formula  space group  functional  remark  result  lab value
La5Sn3  P6_3/mcm, No. 193  r2SCAN+rVV10  -  max. atomic moment 0.32 μ_B; saturation magnetization 0.12 T; absolute DOS spin polarization at EF 59 %; min(E_non-FM) − EFM 22 meV per magnetic atom  -
Ca2O4Ru  P2_1/c, No. 14  r²SCAN  -  max. atomic moment 1.12 μ_B; saturation magnetization 0.27 T; absolute DOS spin polarization at EF 100 %; min(E_non-FM) − EFM 6 meV per magnetic atom  Ca2O4Ru (Pbca): ordered moment 1.3 μB (for Ru, by neutron diffraction, on a powder)
Mg3MnTe4  I-42m, No. 121  r²SCAN  -  max. atomic moment 4.43 μ_B; saturation magnetization 0.00 T; min(E_non-FM) − EFM -2 meV per magnetic atom  -
B2Co4Mn2NiSi  P4/mbm, No. 127  r²SCAN  -  max. atomic moment 3.44 μ_B; saturation magnetization 1.16 T; absolute DOS spin polarization at EF 47 %; min(E_non-FM) − EFM 47 meV per magnetic atom  -
La8Sn5Te  I-4, No. 82  r²SCAN  the magnetic order is undecided  max. atomic moment 0.11 μ_B; saturation magnetization 0.05 T; absolute DOS spin polarization at EF 47 %; min(E_non-FM) − EFM 2 meV per magnetic atom  -
RbPd3O6  C2/m  r²SCAN  -  max. atomic moment 0.53 μ_B; saturation magnetization 0.00 T; min(E_non-FM) − EFM -2 meV per magnetic atom  -
Ca3MnNiO6  R-3c, No. 167  r²SCAN  -  max. atomic moment 2.46 μ_B; saturation magnetization 0.00 T; min(E_non-FM) − EFM -19 meV per magnetic atom  ordered moment 2.2 μB (for Mn, neutron powder diffraction)
BMnO3  C2/c, No. 15  r2SCAN+U  -  max. atomic moment 3.41 μ_B; saturation magnetization 1.02 T; min(E_non-FM) − EFM 8 meV per magnetic atom  -